DFT results

BaZn2P2 [I4/mmm] | PW91 | volume 21.2 Å³ per atom; vs measured: volume 21.37 Å³/atom (diffraction)
hexagonal AgLi<sub>2</sub> [No. 191] | PET-OMat-S (machine-learned potential) | volume 16.3 Å³ per atom
orthorhombic Al<sub>3</sub>NiRu<sub>2</sub> [No. 47], +1.5% uniaxial strain along [100] | r²SCAN+rVV10 | volume 12.8 Å³ per atom
monoclinic Br<sub>4</sub>CaCd [No. 12] | PBE+D3(BJ) | volume 30.5 Å³ per atom
trigonal BrI<sub>5</sub>Pb<sub>3</sub> [No. 156] | DFT (LDA) | volume 38.4 Å³ per atom
rhombohedral Li<sub>2</sub>MgMnPd<sub>4</sub> [No. 166], -2.4% biaxial strain in the (0001) plane | DFT-PBEsol | volume 13.5 Å³ per atom
orthorhombic O<sub>3</sub>SrTi [No. 74] | DFT-PBEsol | volume 11.8 Å³ per atom; vs measured: O3SrTi (Pm-3m): volume 11.91 Å³/atom (diffraction)
monoclinic AlBGa<sub>4</sub>N<sub>6</sub> [No. 8] | DFT-PBEsol | volume 10.2 Å³ per atom
Mn2NiZn [P4/mmm], -1% uniaxial strain along [100] | PET-OMat-S (machine-learned potential) | volume 13.0 Å³ per atom
monoclinic AsBCa [No. 12] | DFT-r2SCAN | volume 21.5 Å³ per atom
hexagonal CdS, at 2 GPa | DFT-PBEsol | volume 24.1 Å³ per atom; vs measured: CdS (P63mc) at ambient pressure: volume 25.12 Å³/atom (diffraction)
orthorhombic CdNiPd<sub>2</sub> [No. 25], spins alternating (010) planes | DFT (LDA) | volume 14.1 Å³ per atom
B2 CoFe [No. 221] | CHGNet 0.3.0 (machine-learned potential) | volume 11.4 Å³ per atom; vs measured: volume 11.66 Å³/atom (diffraction)
orthorhombic B<sub>2</sub>GaP<sub>3</sub> [No. 36], +2.4% biaxial strain in the (100) plane | PBE+D3(BJ) | volume 14.9 Å³ per atom
tetragonal ordered MgS<sub>0.5</sub>Te<sub>0.5</sub> [No. 123] | PET-OMAD-S (machine-learned potential) | volume 21.8 Å³ per atom
trigonal Be<sub>4</sub>CrMo [No. 164] | DFT-PBE | volume 9.7 Å³ per atom